DFT results

1. Cu2Sb-type MnAlGe in P4/nmm, no. 129, +2% biaxial strain in the (110) plane, other dimensions held: MACE-MPA-0 (machine-learned potential) lowest zone-centre optic mode frequency (negative when imaginary) 114.4 1/cm
2. RbBrF2 in P63/mmc, no. 194: DFT (PBEsol) average electron effective mass 1.09 mₑ
3. 2H-YCuO2 in P63/mmc, -1.6% uniaxial strain along [0001]: r²SCAN+D3(BJ)-ATM total (electronic + ionic) dielectric constant 10
4. Na2SrSbH in P4/mmm, no. 123: DFT-LDA volume per atom 22 Å³ per atom
5. Td-WSe2 in Pmn21, no. 31: rVV10 lowest zone-centre optic mode frequency (negative when imaginary) 13.05 1/cm
6. Ca-Zr-Ru compound CaZr2Ru2 in I4/mmm, no. 139: HSE06 hybrid DFT compression modulus 109 GPa
7. TiHfSSe3 in P3m1, at 0.5 GPa: r²SCAN+rVV10 (remark: without LO-TO splitting) maximum zone-center phonon frequency (no LO-TO splitting) 325 1/cm
8. SnGe3Se2Te2 in Cm, no. 8: PET-OMat-S (machine-learned potential) compression modulus 32 GPa
9. sodium lithium bismuth iodide NaLi2BiI6 in R3, no. 146: HSE06 hybrid DFT (remark: without LO-TO splitting) maximum zone-center phonon frequency (no LO-TO splitting) 199 1/cm
10. CaGeP2 in I-42d: GW (G0W0@r²SCAN) calculated bandgap energy 1.8 eV
11. AlSiP in P3m1, no. 156, -4.5% biaxial strain in the (0001) plane: rSCAN volume per atom 19 Å³ per atom
12. Nb-Cu compound Nb3Cu2 in I4/mmm, no. 139, at 4 GPa: HSE06 hybrid DFT calculated bandgap energy 0.0 eV
13. Ge5Si2C in Cmm2, no. 35: optB88-vdW calculated bandgap energy 0.0 eV
14. SrMg4S2O3 in Cm: r2SCAN meta-GGA ρ_calc 3.081 g/cm^3, ⟨dNN⟩ 2.115 angstrom, length of lattice vector a 13.32 angstrom, lattice constant b 3.559 angstrom, c 9.042 angstrom, conventional unit cell angle β 131.7 deg
15. ordered Mg0.25Cd0.75O in P-43m, no. 215: DFT-LDA calculated lowest direct bandgap 0.435 eV
16. Ti-Ir-Ag-Al compound TiIrAgAl6 in P4mm, no. 99, on the lattice of TiIrCuAl6: HISS average DOS within approximately ±0.2 eV of the Fermi level 0.288 states/eV per atom
17. CaMgPd6 in P4/mmm: PET-MAD-S 1.6 (machine-learned potential) formation energy -0.5 eV atom⁻¹
18. CuIn3As2Se2 in P-4m2, no. 115: PET-OMAD-S (machine-learned potential) compression modulus 56 GPa
19. zinc oxide ZnO, +3% shear strain between [0001] and [11-20]: HSE06 hybrid DFT calculated bandgap energy 2.5 eV [experimental value: unstrained ZnO (P63mc): band gap = 3.37 eV (powder, 10 K, photoluminescence)]
20. Ag2GaBO4 in I-4, no. 82, +1.5% biaxial strain in the (001) plane: PBEsol+D3 elastic strain energy 1.704 meV/atom, mean in-plane stress σ∥ (positive = tensile) 1.587 GPa
21. potassium indium selenide KInSe in Cmcm, no. 63: optB86b-vdW formation energy -0.6 eV atom⁻¹
22. Ca-Pd-Au compound Ca2PdAu in Fm-3m, no. 225, -1% biaxial strain in the (110) plane: DFT (PBEsol) average DOS within approximately ±0.2 eV of the Fermi level 0.468 states/eV per atom, average electron speed at the Fermi level 6.840 10⁵ m/s, elastic strain energy 1.435 meV/atom, mean in-plane stress σ∥ (positive = tensile) -1.051 GPa
23. Ca-Sc-Pt-Ga compound CaScPt2Ga2 in P-3m1, no. 164: SCAN+rVV10 formation energy -1.2 eV atom⁻¹
24. Ni-Cu-In-Sn compound Ni2Cu2InSn in I4mm, no. 107: DFT (PBEsol) (remark: without LO-TO splitting) maximum zone-center phonon frequency (no LO-TO splitting) 241 1/cm